Calculated properties

Q: What does DFT-PBE give for the (0001) surface of RbAu5Sn4 [P-3m1] (another cut)?
A: The surface energy γ is 0.4 J/m².

Q: What does r2SCAN+rVV10 give for the (001) surface of Hf2P3S [P4/nmm]?
A: The surface energy γ is 0.5 J/m².

In experiments on BiI3 (R-3), the ionisation energy is 6 eV (film, ultraviolet photoelectron spectroscopy).
Q: What does optB86b-vdW give for a (001) slab of BiI3 [Cmcm]?
A: The VBM depth below vacuum is 6.5 eV.

Task: estimate the DFT (r2SCAN) result for SrNi4Al [Cmmm].
Answer: net magnetic moment μ 0.0 μB/atom

Task: estimate the r2SCAN+rVV10 result for Ca2BeAs2 [Ibam].
Answer: mean atomic volume 22 Å³/atom

Task: estimate the VASP (PBE) result for the silicon (111) surface strained by −1% with hydrogen on two-thirds of its sites and chlorine on the rest.
Answer: reaction energy for surface grafting -0.220 eV per site and surface electron affinity 4.63 eV

Task: estimate the VASP (PBEsol) result for SnS, doped with 10^18.75 cm⁻³ Tl, grown at 300 °C with anion share 1.
Answer: base-10 logarithm of the hole concentration per cm³ 19.05 and dopant chemical potential relative to saturation -0.389 eV

Q: What does r2SCAN+rVV10, averaged at 300 K give for PbHgF6 [R-3]?
A: The direction-averaged hole mass is 2.59 m0.

Task: estimate the DFT (r2SCAN) result for Hg2SCl2 [I-42d].
Answer: mean atomic volume 24 Å³/atom

Q: What does Quantum ESPRESSO (PBE, equivalent core) give for the +1%-strained surface with H3C–Si(O)(O)–Si–SH dimers?
A: The Si 2p chemical shift for the left atom is 2.32 eV and the Si 2p binding energy shift of the right atom is 0.61 eV.

Q: What does DFT (r2SCAN) give for Ra3La4O9 [R3]?
A: The mean atomic volume is 20 Å³/atom.

Q: What does DFT-PBE give for a (110) slab of L21 Ni2ZrAl (nonmagnetic calculation)?
A: The surface energy γ is 1.6 J/m².